Compound & Space group & System & Functional & Computed minimum vertical band gap [eV] & experimental value \\
\hline
LiAgF2(110) & Pmn21, No. 31 & 8.5 Å film & SCAN & 2.062 & - \\
2H-ZnSe(10-10) & - & 10.3 Å film & PBE+D3(BJ) & 1.929 & bulk ZnSe (wurtzite, P63mc): band gap 2.8 eV (0 K, direct) \\
zinc-blende InN(110) & - & 7.0 Å film & PBEsol & 0.663 & bulk InN (zincblende, F-43m): band gap 0.61 eV (direct) \\
WMoSe2Te2 & Pm, No. 6 & nanosheet, 3 layers & LDA & 1.072 & - \\
Ge2Si(100) & C2/m, No. 12 & 17.8 Å film, hydrogen-capped & GLLB-SC & 1.333 & - \\
SnGeH & - & nanosheet & PBE+SOC & 0.615 & - \\
3R-MoTe2 & - & - & HSE06@PBE & 1.591 & MoTe2 (P63/mmc): smallest direct gap 1.06 eV (spectroscopic ellipsometry) \\
AlN(110) & F-43m, No. 216 & 4.7 Å film & r2SCAN+D3(BJ) & 2.664 & AlN (F-43m): smallest direct gap 5.93 eV (film, spectroscopic ellipsometry) \\
1T-HfSe2 & P-3m1 & - & HSE06@PBE & 2.407 & smallest direct gap 2.02 eV (1T, reflectivity) \\
AgBiOCl2 & Cmcm, No. 63 & - & HSE06@PBE & 2.691 & - \\
BN & - & (110) film, about 9 Å thick & HSE06@PBE & 4.235 & - \\
Al5N3As2 & I-4m2 & (100) surface, 3.5 Å film & PBE & 0.223 & - \\